Calculated properties

[r2SCAN0] BeF2 (space group P42/m): volume = 15.1 Å³ per atom; vs experiment: BeF2 (P6222): volume = 12.43 Å³/atom (diffraction)
[r2SCAN] B3C2Os2Re2Sc (space group P63/mmc): volume = 10.5 Å³ per atom
[HSE06] monoclinic CLi2O3: volume = 9.8 Å³ per atom; vs experiment: volume = 9.74 Å³/atom (diffraction)
[r2SCAN] Mn5Sc2 (space group C2): volume = 16.9 Å³ per atom